With HSE06+D3(BJ), we obtain for C18H18Br2N2O2 (P-1) (pressurized to 2 GPa) a theoretical smallest direct gap of 4.321 eV and a hole effective mass (harmonic mean over directions) of 2.012 m₀.

Calculations on ZrPd5Ga (P4/mmm) with PET-OMat-S (machine-learned potential) yield a formation enthalpy of -0.72 eV per atom.

Calculations on LaCe5IrSe2 (Amm2) with HSE06 yield a density of states within about 0.2 eV of the Fermi energy of 0.769 states/eV per atom.

Calculations on WMo2VSe8 (P3m1) with rVV10 yield a net magnetic moment μ of 0.08 Bohr magnetons per atom.

Calculations on BaZrO3 (Pm-3m) (in the unit cell of BaNpO3) with PBEsol+U yield an incompressibility of 74 GPa.

With SevenNet-l3i5 (machine-learned potential), we obtain for TiNi6Zn (P-6m2) a C44 of 49.04 GPa, a ν (Hill average) of 0.357, a longitudinal wave velocity of the polycrystalline aggregate of 5.730 km s⁻¹, a transverse sound velocity vt of the polycrystalline aggregate of 2.699 km s⁻¹ and a Debye temperature (elastic) of 400.4 K.

With r2SCAN+D3(BJ), we obtain for AlSe2 (P63/mmc) an energy per atom referenced to the P1 structure of 229.6 meV per atom.

With MS-B86bl, we obtain for ZrPd2Sb (P63/mmc) a theoretical band gap of 0.00 eV.

Calculations on BaLa2SnO6 (R-3) with LDA yield a me* of 0.50 m₀.

Calculations on Ti4InN2S (P-6m2) (under biaxial strain of -1.2% in the (11-20) plane) with GGA-PBEsol yield a V/N of 12.7 Å3/atom.

With WC, we obtain for Mg3Y4Sn (R-3m) (-2.4% [11-20] uniaxial strain) a density of states within about 0.2 eV of the Fermi energy of 0.800 states/eV per atom.

With revTPSS, we obtain for RuZrNbN2 (R3m) a density of states within about 0.2 eV of the Fermi energy of 0.545 states/eV per atom.

Calculations on InGa3Al2N6 (C222) (-3% biaxial strain in the (001) plane, other dimensions held) with GGA-PBEsol yield a lowest optical-branch frequency at the BZ center (negative for an imaginary mode) of 144.5 1/cm, a ⟨ε∞⟩ of 5.552 and a directionally averaged long-wavelength refractive index of 2.356.

With AM05, we obtain for Ti2TaC (P63/mmc) a density of states within about 0.2 eV of the Fermi energy of 0.950 states/eV per atom.

With r²SCAN, we obtain for TeSeO4 (Ima2) (under biaxial strain of -1.5% in the (100) plane) a longest Te–neighbour distance in the first coordination sphere of 2.225 Å and a strain component in the direction normal to (100) of 0.143 %.

With PET-OMAD-S (machine-learned potential), we obtain for Sn4Si7C (Pm) (under biaxial strain of +1% in the (010) plane) an E_strain of 1.822 meV per atom and an avg. in-plane stress (+ = tension) of 1.321 GPa.

Calculations on Cu2CdSnS4 (P1) with r²SCAN yield a ρ of 4.720 g cm⁻³, an avg. NN distance rNN of 2.331 Å, a cell parameter a of 6.767 Å, a lattice parameter b of 6.770 Å and a lattice parameter c of 7.893 Å. In experiments on Cu2CdSnS4 (tetragonal, I-42m), the density is 4.75 g/cm³ (experimental).

With evGW0@r2SCAN, we obtain for C6H12S2 (P-1) a theoretical smallest direct gap of 5.420 eV.

Calculations on Ti2InN (R-3m) with optB88-vdW yield a V/N of 14.6 Å3/atom.

Calculations on Fe2PtCo3Ir2 (Pmmm) (in the unit cell of Fe2PtPd3Ir2) with GGA-PBEsol yield a density of states within about 0.2 eV of the Fermi energy of 1.415 states/eV per atom, a spin polarization near the Fermi level of -18.88 %, a largest on-site spin moment of 2.888 Bohr magnetons, a MAE per atom (> 0 for easy axis) of 0.817 meV per atom, a magnetocrystalline anisotropy energy density (positive for an easy axis) of 9.456 MJ/m³ and an orbital magnetic moment of the most magnetic element of 0.092 Bohr magnetons.

Calculations on D022 VPt3 (under biaxial strain of +1.5% in the (100) plane) with GGA-PBEsol yield a net magnetic moment μ of 0.13 Bohr magnetons per atom. As measured, unstrained VPt3 (I4/mmm) has a saturation moment per atom of 0.025 μB (4.2 K, high-field magnetization to 150 kOe).

With vdW-DF-cx, we obtain for LaTaO4 (I41/amd) a me* of 0.75 m₀.

Calculations on MgHf3C (Pm-3m) with PET-MAD-S 1.6 (machine-learned potential) yield a G_VRH of 84.88 GPa, an isotropic Young's modulus in the Voigt–Reuss–Hill (VRH) scheme of 206.5 GPa, a C11 of 247.9 GPa, a C12 of 58.05 GPa, a C44 of 78.77 GPa and a ν (Hill average) of 0.216.

Calculations on K2SrPbGe2O7 (P3) with HSE06 yield an absorption edge at α = 10 μm⁻¹ of 5.018 eV, a reflectance R at λ = 589 nm of 7.836 %, a n(589 nm) of 1.778, an optical constant k at λ = 589 nm of 0.000, a n(193 nm) of 1.919 and an optical constant k at λ = 193 nm of 0.748.

Calculations on SrCd5 (F-43m) with MS-PBEl yield a density of states within about 0.2 eV of the Fermi energy of 0.402 states/eV per atom.

Calculations on Zr2Ti2MoC4 (Cm) (under biaxial strain of -1.5% in the (001) plane) with PET-MAD-S 1.6 (machine-learned potential) yield a V/N of 12.1 Å3/atom.

With PBEsol+DMFT, we obtain for TaTiN (P4/nmm) a max. long-lived d moment (PM state) of 0.247 Bohr magnetons, an instantaneous d-shell moment (maximum over sites) of 1.621 Bohr magnetons and a mass enhancement factor of 1.179.

Calculations on SiGe3N4O2 (P1) with HSE06 yield a longest N–neighbour distance in the first coordination sphere of 1.833 Å.

With SG4, we obtain for SrTlAlSe4 (P4/nbm) (remark: doubtful: the gap is so narrow that the bands may be inverted) a me* of 0.14 m₀.

Calculations on Cu2MnGeSe4 (I-42m) with r²SCAN yield a C44 of 33.11 GPa, a largest on-site spin moment of 4.406 Bohr magnetons, a ν (Hill average) of 0.334, a longitudinal wave velocity of the polycrystalline aggregate of 4.286 km s⁻¹, a transverse sound velocity vt of the polycrystalline aggregate of 2.142 km s⁻¹ and a Debye temperature (elastic) of 254.1 K.

Calculations on Na2SnS2Te (Imm2) with PET-OMat-S (machine-learned potential) yield a formation enthalpy of -0.75 eV per atom.

With HSE06, we obtain for EuNi4Sb2 (R-3m) (remark: doubtful) a V/N of 17.9 Å3/atom.